Simulation summary

DFT-PBEsol run on Ca2ScNbO6 [Pmm2] finished: calculated energy gap = 2.47 eV
HSE06@PBE run on cubic WO3 [Pm-3m], +1.6% biaxial strain in the (111) plane, other dimensions held finished: calculated energy gap = 2.11 eV; vs experiment: unstrained WO3 (phase not stated): band gap = 2.7 eV (indirect, approximate)
DFT-r2SCAN run on pyrochlore AgSbO3 finished: atomic volume = 13.6 Å3/atom; vs experiment: volume = 13.44 Å³/atom (298 K, diffraction)
DFT-r2SCAN run on monoclinic TiVSi4 [P2_1/m] finished: DOS within ~0.4 eV of EF = 0.437 states/eV per atom
PET-MAD-S 1.6 (machine-learned potential) run on smithsonite (ZnCO3), -3.6% uniaxial strain along [0001] finished: lowest Γ-point phonon frequency excluding acoustic modes (imaginary reported as negative) = 143.0 cm⁻¹
DFT-PBE run on rhombohedral InGaZnO4 [R3m], +2.4% biaxial strain in the (0001) plane finished: E(ε) − E(0) = 9.453 meV/atom, average in-plane normal stress (+ tensile, − compressive) = 4.910 GPa
DFT-PBEsol run on tetragonal Sn2CGe [P-4m2], at 6 GPa (remark: without LO-TO splitting) finished: highest Γ-point phonon frequency = 512 cm⁻¹
PET-MAD-S 1.6 (machine-learned potential) run on trigonal ordered In0.5Ga0.5Sb [P3m1] finished: elastic stiffness constant C44 = 20.04 GPa, νH = 0.267, hardness (Vickers, empirical estimate) = 3.695 GPa, longitudinal sound speed in the polycrystalline material = 3.724 km s⁻¹, polycrystalline transverse sound velocity = 2.099 km s⁻¹, Debye characteristic temperature from elastic data = 219.0 K
DFT-PBE run on VNbMo2O10 [P4mm], +1.2% shear strain between [001] and [100] finished: calculated energy gap = 0.00 eV
DFT-PBE run on Pt2S2SeTe [P3m1] finished: DOS within ~0.4 eV of EF = 0.555 states/eV per atom
DFT-PBE run on tetragonal ScNbO4 [P-4m2] (remark: doubtful) finished: electron band mass = 0.64 m₀
DFT-PBEsol run on Pb4FeRuTa2O12 [I4/mmm], -3% uniaxial strain along [100], other dimensions held finished: ⟨dNN⟩ = 2.093 Å, distance from lead to the closest atom in its first coordination shell = 2.628 Å, longest Pb–X distance (X = first-shell neighbor) = 2.990 Å
MACE-MPA-0+D3(BJ) (machine-learned potential) run on rhombohedral Bi2Se3, at 3 GPa finished: lowest Γ-point phonon frequency excluding acoustic modes (imaginary reported as negative) = 50.14 cm⁻¹
DFT-PBE run on MnCoP [P-62m], -1.2% biaxial strain in the (0001) plane finished: atomic volume = 11.2 Å3/atom; vs experiment: unstrained MnCoP (Pnma): volume = 11.64 Å³/atom (diffraction)
HSE06+D3(BJ)-ATM run on Y2ScGaN4 [R-3m], on the lattice of Y2ScInN4 finished: calculated energy gap = 1.71 eV
DFT-PBEsol run on tetragonal ordered BaZr0.5Ti0.5O3 [P4mm] finished: static dielectric constant κ = 54.9